Q: What does DFT (PBEsol) give for Ga4V2Er (No. 139)?
A: The unit-cell parameter a is 6.541 Å, the lattice constant c is 5.139 Å, the volumetric mass density is 8.278 g/cm^3, the average nearest-neighbour interatomic distance is 2.612 Å and the minimum nearest-neighbour distance is 2.569 Å.
Measurements on it find a = 6.585, c = 5.237 Å (diffraction).

Q: What does r2SCAN+D3(BJ) give for Pb substituting for Bi (PbBi) (5-fold site) in BiAt (No. 12) (1 in 12)?
A: The unit-cell parameter a is 15.03 Å, the unit cell dimension b is 4.429 Å, the lattice constant c is 10.80 Å, the avg. dopant–NN distance (5 neighbors) is 3.256 Å and the relative change in volume per atom is -0.726 %.

Q: What does r2SCAN+D3(BJ) give for La substituting for Y (LaY) (site 2 of 2) in YHBrI (No. 187) (1 in 8)?
A: The unit-cell parameter a is 3.935 Å, the lattice constant c is 14.77 Å, the avg. dopant–NN distance (3 neighbors) is 2.358 Å and the relative change in volume per atom is 1.648 %.

Q: What does r2SCAN meta-GGA give for In7CdP4As3Sb (No. 1) (middle pair)?
A: The unit-cell parameter a is 8.494 Å, the unit cell dimension b is 8.512 Å, the lattice constant c is 14.35 Å and the shortest Cd–Cd distance is 4.752 Å.

Q: What does r2SCAN meta-GGA give for H substituting for O (HO) (site 2 of 4) in Ti3Ba4O10 (No. 42) (1 in 20)?
A: The unit-cell parameter a is 5.663 Å, the unit cell dimension b is 29.55 Å, the lattice constant c is 5.663 Å, the average distance from the impurity site to its closest neighbour is 2.283 Å and the relative change in volume per atom is -0.386 %.

Q: What does r2SCAN meta-GGA give for TiHf2GeO8 (No. 47)?
A: The unit-cell parameter a is 3.075 Å, the unit cell dimension b is 6.567 Å and the lattice constant c is 6.668 Å.

Task: estimate the r2SCAN meta-GGA result for AgPdZrMg (No. 216).
Answer: unit-cell parameter a 6.619 Å, volumetric mass density 7.555 g/cm^3, average nearest-neighbour interatomic distance 2.866 Å and minimum nearest-neighbour distance 2.866 Å

Task: estimate the HSE06 hybrid DFT result for C substituting for N (CN) (next to 1 Ge and 3 Sc) in ZnSc6GeN8 (No. 111) (1 in 16).
Answer: unit-cell parameter a 4.819 Å, lattice constant c 9.525 Å, avg. dopant–NN distance (4 neighbors) 2.169 Å and relative change in volume per atom 0.979 %

Q: What does r2SCAN meta-GGA give for InCuAgPd2 (No. 160)?
A: The unit-cell parameter a is 2.929 Å and the lattice constant c is 32.59 Å.

Q: What does r2SCAN meta-GGA give for Zn substituting for Au (ZnAu) (next to 5 Au and 6 Cu) in Cu5Au6 (No. 71) (1 in 18)?
A: The unit-cell parameter a is 4.012 Å, the unit cell dimension b is 6.983 Å, the lattice constant c is 11.94 Å, the avg. dopant–NN distance (11 neighbors) is 2.736 Å and the relative change in volume per atom is -0.735 %.

Task: estimate the r2SCAN meta-GGA result for Sn substituting for Ge (SnGe) (next to 4 Ge and 4 Hf) in AgHfGe2 (No. 129) (1 in 16).
Answer: unit-cell parameter a 3.863 Å, lattice constant c 9.620 Å, avg. dopant–NN distance (8 neighbors) 2.880 Å and relative change in volume per atom 1.170 %

Q: What does r2SCAN meta-GGA give for P substituting for Si (site 4 of 6) in Si11C (P-4m2) (1 in 44)?
A: The unit-cell parameter a is 3.718 Å, the lattice constant c is 15.81 Å, the avg. dopant–NN distance (4 neighbors) is 2.318 Å and the relative change in volume per atom is -0.495 %.

Q: What does r2SCAN meta-GGA give for BiAg4Ca (No. 216)?
A: The unit-cell parameter a is 8.017 Å, the volumetric mass density is 8.773 g/cm^3, the average nearest-neighbour interatomic distance is 2.987 Å and the Bi–neighbour distance averaged over the 16 closest atoms is 3.362 Å.

Task: estimate the r2SCAN meta-GGA result for InAuPtSr (No. 160).
Answer: unit-cell parameter a 4.674 Å and lattice constant c 15.62 Å

Task: estimate the r2SCAN meta-GGA result for CuPd2V (No. 123).
Answer: unit-cell parameter a 2.732 Å, lattice constant c 7.272 Å, volumetric mass density 10.01 g/cm^3, average nearest-neighbour interatomic distance 2.652 Å and minimum nearest-neighbour distance 2.650 Å

Task: estimate the r2SCAN+D3(BJ) result for Te substituting for Se in HfZr3S6Se2 (P2/m) (12.5% Te).
Answer: unit-cell parameter a 6.399 Å, unit cell dimension b 3.697 Å, lattice constant c 12.01 Å, avg. dopant–NN distance (3 neighbors) 2.864 Å and relative change in volume per atom 1.099 %